{"compound": "hexagonal VW4N5", "space_group": "P-6m2", "system": "-1.5% biaxial strain in the (0001) plane", "method": "PET-OMAD-S (machine-learned potential)", "cell volume per atom [Å³ per atom]": 9.6}
{"compound": "orthorhombic In4AlP5", "space_group": "Imm2", "system": "-2.4% biaxial strain in the (100) plane", "method": "rVV10", "hole effective mass m_h* harmonically averaged over directions [mₑ]": 0.168}
{"compound": "W2Mo2Se3STe4", "system": "two-dimensional structure, +0.5% biaxial strain in its plane", "method": "DFT-r2SCAN", "average electron effective mass [mₑ]": 0.46}
{"compound": "hexagonal W2SeTe3", "space_group": "P-6m2", "method": "rev-vdW-DF2", "computed band gap [eV]": 0.47}
{"compound": "trigonal Al2GaP2As", "space_group": "P3m1", "system": "-3% biaxial strain in the (10-10) plane", "method": "PBE0@PBE", "computed minimum direct energy gap [eV]": 2.976}
{"compound": "orthorhombic Ba4Bi2PN", "space_group": "Amm2", "method": "PET-MAD-S 1.6 (machine-learned potential)", "lowest optical phonon frequency at Γ (imaginary shown as negative) [cm^-1]": -49.17}
{"compound": "monoclinic SrPSe3", "space_group": "P21/c", "system": "-1.5% biaxial strain in the (001) plane", "method": "PET-MAD-S 1.6 (machine-learned potential)", "E_strained − E_unstrained [meV per atom]": 1.476, "average in-plane stress (σ_xx + σ_yy)/2 (tensile > 0) [GPa]": -0.597}
{"compound": "monoclinic ZrGeSiO6", "space_group": "P2", "method": "DFT (LDA)", "remark": "doubtful: it includes the strain energy of another functional's geometry", "formation enthalpy [eV/atom]": -2.77}
{"compound": "MoSSe", "space_group": "Cm", "method": "PBE+D3(BJ)", "hole effective mass m_h* harmonically averaged over directions [mₑ]": 0.845}
{"compound": "L12 NbRu3", "space_group": "Pm-3m", "method": "MACE-MPA-0 (machine-learned potential)", "bulk modulus B_0 [GPa]": 248}
{"compound": "hexagonal InP", "space_group": "P-6m2", "method": "DFT-PBE", "cell volume per atom [Å³ per atom]": 22.1, "measured": "InP (F-43m): volume = 25.27 Å³/atom (diffraction)"}
{"compound": "ScAlN2", "space_group": "R-3m", "method": "AM05", "single-crystal elastic constant C33 [GPa]": 503.7, "single-crystal elastic constant C44 [GPa]": 151.8, "Poisson's ratio ν_H in the Hill approximation": 0.206, "polycrystalline longitudinal elastic wave velocity v_l [km s⁻¹]": 10.29, "aggregate shear-wave velocity V_S [km s⁻¹]": 6.260, "Θ_D (elastic) [K]": 962.6}
{"compound": "rhombohedral Ga2Al3P3As2", "space_group": "R3m", "system": "+0.75% uniaxial strain along [0001]", "method": "GFN1-xTB (tight binding)", "cell volume per atom [Å³ per atom]": 22.2}
{"compound": "orthorhombic MnSO4", "space_group": "Cmcm", "system": "+0.75% biaxial strain in the (100) plane", "method": "DFT-PBE", "net magnetization [μB/atom]": 0.83}
{"compound": "monoclinic ZrSSe", "space_group": "C2/m", "method": "PBE+D3(BJ)", "computed minimum direct energy gap [eV]": 0.169}
{"compound": "rhombohedral NaBiZr2O6", "space_group": "R3", "system": "-1% biaxial strain in the (10-10) plane", "method": "DFT-r2SCAN", "lowest optical phonon frequency at Γ (imaginary shown as negative) [cm^-1]": 110.3, "one-third of the trace of the high-frequency dielectric tensor": 4.804, "n_avg (long-wavelength limit, mean over directions)": 2.192}
{"compound": "2H-CuInO2", "space_group": "P63/mmc", "system": "-1.2% biaxial strain in the (0001) plane", "method": "DFT (LDA)", "remark": "without LO-TO splitting", "highest-frequency Γ mode without LO–TO splitting [cm^-1]": 741, "measured": "unstrained CuInO2 (3-layer polytype, R-3m): highest zone-centre phonon = 678 cm⁻¹ (powder, Raman)"}
{"compound": "MoWRu4Co2", "space_group": "P-6m2", "system": "+1% biaxial strain in the (0001) plane", "method": "DFT-PBE", "cell volume per atom [Å³ per atom]": 13.9}
{"compound": "WSSe", "system": "sheet", "method": "DFT-HSE06", "computed band gap [eV]": 2.34}
{"compound": "tetragonal Zr4NbN5", "space_group": "I4/mmm", "method": "optB88-vdW", "average DOS within approximately ±0.2 eV of the Fermi level [states/eV per atom]": 0.352}
{"compound": "CsCl-type CoSi", "space_group": "Pm-3m", "method": "DFT-PBE", "net magnetization [μB/atom]": 0.27}
{"compound": "W2MoO9", "space_group": "Cmmm", "system": "+3% uniaxial strain along [001]", "method": "HSE06@PBE", "computed minimum direct energy gap [eV]": 1.986}
{"compound": "Ga2SeS", "system": "two-dimensional structure, +2% biaxial strain in its plane", "method": "PBE+SOC", "computed band gap [eV]": 1.63}
{"compound": "Ge3Si", "space_group": "P63mc", "system": "-2.4% biaxial strain in the (0001) plane, other dimensions held", "method": "DFT-PBEsol", "remark": "doubtful: the gap is so narrow that the bands may be crossed or inverted", "computed band gap [eV]": 0.09}